DFT (LDA) run on TlInNd₂ (#123) finished: density of states within about 0.4 eV of the Fermi energy = 4.563 states/eV per atom, spin polarization ratio near the Fermi energy = 83.78 %, largest atomic spin magnetic moment = 3.435 Bohr magnetons
DFT-PBEsol run on Au₂SrBaP₂ (#25), periodic 2/2 multilayer finished: density of states within about 0.4 eV of the Fermi energy = 0.259 states/eV per atom
DFT (LDA) run on Mo₃Nb₂Ti (#65) finished: density of states within about 0.4 eV of the Fermi energy = 1.059 states/eV per atom
DFT-r2SCAN run on Ta3Ti3WIr5 (Cmm2), 1 + 1 superlattice finished: density of states within about 0.4 eV of the Fermi energy = 0.607 states/eV per atom
r²SCAN+rVV10 run on PtNiPd₂Si₂ (#11), periodic 4/4 multilayer (remark: doubtful: the k-mesh, or the interpolation on it, may be too coarse) finished: density of states within about 0.4 eV of the Fermi energy = 0.208 states/eV per atom
DFT-PBEsol run on AlCoSi (#129) finished: density of states within about 0.4 eV of the Fermi energy = 0.516 states/eV per atom
DFT-HSE06 run on Ti4AlGaO2 (P-6m2), 1 + 1 superlattice finished: density of states within about 0.4 eV of the Fermi energy = 0.480 states/eV per atom
DFT-r2SCAN run on AlCd₂Mg (#63) (remark: doubtful: the k-mesh, or the interpolation on it, may be too coarse) finished: density of states within about 0.4 eV of the Fermi energy = 0.317 states/eV per atom
DFT (LDA) run on Nb₂TaSiGe (#65), periodic 2/2 multilayer finished: density of states within about 0.4 eV of the Fermi energy = 0.553 states/eV per atom
DFT-HSE06 run on BiSnTl (#156) finished: density of states within about 0.4 eV of the Fermi energy = 0.447 states/eV per atom
optB88-vdW run on AlPt₂Ca₂ (#71) finished: density of states within about 0.4 eV of the Fermi energy = 0.428 states/eV per atom
DFT-PBEsol run on PtPd₂Yb (#123) (remark: doubtful: two programs disagree under PBEsol) finished: density of states within about 0.4 eV of the Fermi energy = 0.808 states/eV per atom
DFT-PBEsol run on Al₂Fe₄TiHf (#123), periodic 1/1 multilayer finished: density of states within about 0.4 eV of the Fermi energy = 0.975 states/eV per atom, spin polarization ratio near the Fermi energy = -49.21 %, largest atomic spin magnetic moment = 0.541 Bohr magnetons
DFT-r2SCAN run on Pd₂AlCd (#225) finished: density of states within about 0.4 eV of the Fermi energy = 0.349 states/eV per atom
DFT (LDA) run on Co₄Ir (#12) finished: density of states within about 0.4 eV of the Fermi energy = 1.562 states/eV per atom, spin polarization ratio near the Fermi energy = -11.86 %, largest atomic spin magnetic moment = 1.319 Bohr magnetons
DFT-PBEsol run on FeNaF₃ (#63) finished: density of states within about 0.4 eV of the Fermi energy = 0.538 states/eV per atom, spin polarization ratio near the Fermi energy = -100 %, largest atomic spin magnetic moment = 3.558 Bohr magnetons; vs measured: FeNaF3 (Pnma): ordered moment = 4.25 μB (for Fe, at 2 K, by neutron diffraction, on a powder)
DFT-HSE06 run on Sn₂In₄AgLiSr₂ (#38), periodic 1/1 multilayer finished: density of states within about 0.4 eV of the Fermi energy = 0.186 states/eV per atom
r²SCAN+SOC run on PtIr₃Eu₂ (#166) finished: density of states within about 0.4 eV of the Fermi energy = 1.925 states/eV per atom, largest atomic spin magnetic moment = 6.393 Bohr magnetons, maximum absolute local orbital moment = 0.457 Bohr magnetons
DFT-r2SCAN run on PdCoHf₂ (#38) finished: density of states within about 0.4 eV of the Fermi energy = 0.692 states/eV per atom
DFT-r2SCAN run on FeMnMo₂V₄ (#25) (remark: doubtful: the cells may be in different spin or electronic states, so their differences needn't come from the stated change) finished: density of states within about 0.4 eV of the Fermi energy = 0.619 states/eV per atom
DFT-PBEsol run on TiHfO (#10), periodic 1/1 multilayer finished: density of states within about 0.4 eV of the Fermi energy = 0.389 states/eV per atom
optB88-vdW run on CoSr₂Ge (#160) finished: density of states within about 0.4 eV of the Fermi energy = 1.052 states/eV per atom
DFT-PBEsol run on epsilon-Fe₃N finished: density of states within about 0.4 eV of the Fermi energy = 0.913 states/eV per atom, spin polarization ratio near the Fermi energy = -37.39 %, largest atomic spin magnetic moment = 1.960 Bohr magnetons; vs measured: ordered moment = 2 μB (powder, for Fe, SQUID magnetometry)
DFT-PBEsol run on IrYAs (#109) finished: density of states within about 0.4 eV of the Fermi energy = 0.500 states/eV per atom